Computed values

* BaCaSn2O6 (Pmn21), neutral O vacancy (site 1 of 4), 40-atom cell: r²SCAN calculated largest Eg near the Fermi energy 1.215 eV, calculated energy gap between occupied and unoccupied states 1.015 eV
* Pb2Ti4O9F2 (C2/m, no. 12), neutral v_O (site 4 of 5), calculated in a cell of 34 atoms: DD-r²SCANH calculated largest Eg near the Fermi energy 2.417 eV, calculated energy gap between occupied and unoccupied states 1.486 eV; vs observed: undoped Pb2Ti4O9F2 (C2/m): band gap = 3.0 eV (powder, UV-visible diffuse reflectance)
* MgV2O6 (C2/m, no. 12), As_O (2-fold site), on 1 of 36 sublattice sites: HSE (remark: doubtful: this method may have relaxed the cell to another structure than the given one) calculated largest Eg near the Fermi energy 1.502 eV, calculated energy gap between occupied and unoccupied states 1.502 eV
* chalcopyrite ZnGeAs2, Na_Zn, on 1 of 8 sublattice sites: HSE calculated largest Eg near the Fermi energy 0.900 eV, calculated energy gap between occupied and unoccupied states 0.000 eV; vs observed: undoped ZnGeAs2 (I-42d): band gap = 1.15 eV
* Ca2MgS3 (P-3m1, no. 164): HSE calculated largest Eg near the Fermi energy 3.571 eV, calculated energy gap between occupied and unoccupied states 3.571 eV
* chalcopyrite AgAlS2 (I-42d, no. 122), Sn_S, 5% Sn-doped: HISS (remark: doubtful) calculated largest Eg near the Fermi energy 1.318 eV; vs observed: undoped AgAlS2 (I-42d): band gap = 3.13 eV (single crystal, room-temperature gap)
* CaSnO3 (R-3), Ir substituting for Ca, 1 in 8: r²SCAN+rVV10 (remark: doubtful) calculated largest Eg near the Fermi energy 1.671 eV; vs observed: undoped CaSnO3 (R-3): band gap = 4.4 eV (powder, optical absorption)
* YVO4 (I41/amd): DD-PBE0 calculated largest Eg near the Fermi energy 5.239 eV, calculated energy gap between occupied and unoccupied states 5.239 eV; vs observed: band gap = 3.8 eV (zircon, single crystal, optical absorption and reflectance)
* In4P2AsSb (Cm, no. 8), neutral P_Sb (site 2 of 2), calculated in a cell of 32 atoms: HSE calculated largest Eg near the Fermi energy 0.368 eV, calculated energy gap between occupied and unoccupied states 0.368 eV
* CuGa5Te8 (C2, no. 5): HSE calculated largest Eg near the Fermi energy 0.858 eV, calculated energy gap between occupied and unoccupied states 0.858 eV
* Pb3O4 (Pbam), Lu substituting for Pb (site 2 of 2), 1 in 12: AM05 calculated largest Eg near the Fermi energy 0.622 eV, calculated energy gap between occupied and unoccupied states 0.000 eV; vs observed: undoped Pb3O4 (red lead, P42/mbc): band gap = 2.14 eV
* InAl3P2As2 (R3m, no. 160), Se_P (next to 1 Al and 3 In), on 1 of 8 sublattice sites: HSE calculated largest Eg near the Fermi energy 1.917 eV, calculated energy gap between occupied and unoccupied states 0.000 eV
* Li2TaO3 (Fddd, no. 70): HSE calculated largest Eg near the Fermi energy 2.767 eV, calculated energy gap between occupied and unoccupied states 1.593 eV
* InAl3PAs3 (P3m1, no. 156): HSE calculated largest Eg near the Fermi energy 1.786 eV, calculated energy gap between occupied and unoccupied states 1.786 eV
* BaSr5O6 (C2/m, no. 12), S_O (site 1 of 2), on 1 of 18 sublattice sites: DSH calculated largest Eg near the Fermi energy 5.328 eV, calculated energy gap between occupied and unoccupied states 5.328 eV
* Na4MgSi2Se6 (C2), neutral Se vacancy (site 1 of 3), 26-atom cell: GGA-PBEsol calculated largest Eg near the Fermi energy 1.860 eV, calculated energy gap between occupied and unoccupied states 1.860 eV; vs observed: undoped Na4MgSi2Se6 (C2): band gap = 2.85 eV (UV-vis-NIR diffuse reflectance)
* Cs2CaCd2Te4 (P-1): mBEEF calculated largest Eg near the Fermi energy 1.996 eV, calculated energy gap between occupied and unoccupied states 1.996 eV
* CdAs2 (I4122, no. 98), Cu_As, on 1 of 16 sublattice sites: HSE calculated largest Eg near the Fermi energy 0.944 eV, calculated energy gap between occupied and unoccupied states 0.944 eV; vs observed: undoped CdAs2 (I4122): band gap = 1.0 eV (approximate value, crystalline)
* RbKAlF5 (Pmmm, no. 47), neutral v_Al, calculated in a cell of 32 atoms: HSE calculated largest Eg near the Fermi energy 6.665 eV, calculated energy gap between occupied and unoccupied states 0.550 eV, net spin magnetization integrated over the cell 3 μ_B, highest spin moment of any atom 0.625 μ_B
* K2NiF4-type Ba2ZrO4: HSE calculated largest Eg near the Fermi energy 4.621 eV, calculated energy gap between occupied and unoccupied states 4.621 eV
* BaBiO3 (R3): TPSSh calculated largest Eg near the Fermi energy 2.693 eV, calculated energy gap between occupied and unoccupied states 2.693 eV
* M'-type LuTaO4, Cr_Lu, on 1 of 4 sublattice sites: BEEF-vdW calculated largest Eg near the Fermi energy 1.926 eV, calculated energy gap between occupied and unoccupied states 1.926 eV
* Cs4HClBr2 (P2/m), I substituting for Cl, 1 in 4: HSE calculated largest Eg near the Fermi energy 4.118 eV, calculated energy gap between occupied and unoccupied states 4.118 eV
* Al7As6Sb (R3m): r²SCAN calculated largest Eg near the Fermi energy 0.798 eV, calculated energy gap between occupied and unoccupied states 0.798 eV